Computed values

GGA-PBE run on ZrCs₂PAs(010) surface (Immm, No. 71), 10.7 Å film finished: surface energy per unit area = 0.23 J m⁻²
GGA-PBE run on Ti₂GaCuO₆ (R3, No. 146), substitutional tin impurity at the gallium site, 1 in 4 finished: substitution energy = 1.66 eV
GGA-PBE run on ZrSi5C6 (R3), neutral C vacancy (site 4 of 4), 24-atom cell, from the pure elements finished: defect formation enthalpy ΔHf = 3.70 eV
GGA-PBEsol run on B2 MgAu finished: DOS within ~0.2 eV of EF = 0.281 states/eV per atom, average Fermi velocity = 13.43 10⁵ m/s
rSCAN run on Si(111) surface, 9.4 Å film, hydrogen-capped finished: EA = 3.66 eV
r²SCAN run on hexagonal ReB₂ finished: a = 2.907 Å, c-axis length = 7.471 Å; vs lab value: a = 2.901, c = 7.482 Å (hexagonal ReB2 type, powder X-ray diffraction)
GGA-PBE run on AuPd₆Fe (P4/mmm, No. 123), substitutional platinum impurity at the gold site, 1 in 4 finished: substitution energy = 0.17 eV
r²SCAN run on Al₉AuPd₅ (P31m, No. 157), far pair finished: a = 7.333 Å, c-axis length = 10.37 Å, minimum Au–Au separation = 5.186 Å